Computed values

* TaCo in Pm-3m: r2SCAN meta-GGA (remark: not the ground state) volume 14.5 A^3/atom
* Au2GeSe3 in Cc: r2SCAN meta-GGA (remark: doubtful: it includes the strain energy of another functional's geometry) formation energy from the elements -0.12 eV/atom
* MgCdZnSe3 in P6_3mc: GLLB-SC computed Eg^dir 2.106 eV
* BaYCo4P4 in P4/mmm, under 3 GPa: DFT (PBEsol) bulk elastic modulus 137 GPa
* MnGe3S2Te2 in R-3m: MACE-MPA-0 (machine-learned potential) volume 22.9 A^3/atom
* Li2TlAsS4 in I-42m, (100) plane strained biaxially by +1.5%: DFT (PBEsol) (remark: doubtful: two programs disagree under PBEsol) me* 1.58 m0
* SrIn2SnO6 in R-3, (0001) plane strained biaxially by +1%: DFT (PBEsol) elastic strain energy 2.480 meV/atom, mean in-plane stress (negative in compression) 2.741 GPa
* S in I4/mmm, under 3 GPa: r2SCAN+D3(BJ) volume 20.2 A^3/atom; vs observed: S (Fddd) at ambient pressure: volume = 25.76 Å³/atom (298 K, diffraction)
* PbN3Br in P2_1/m: GW (G₀W₀@r2SCAN) computed electronic band gap 4.27 eV
* Y2Zn2Tl in P4/mbm: HSEsol volume 22.4 A^3/atom
* Ti5Mo in P-3m1: MS0 density of states within about 0.2 eV of the Fermi energy 1.784 states/eV per atom
* Nb2SnVS8 in Pmm2: DFT-LDA (remark: doubtful) spin polarization ratio near the Fermi energy -5.96 %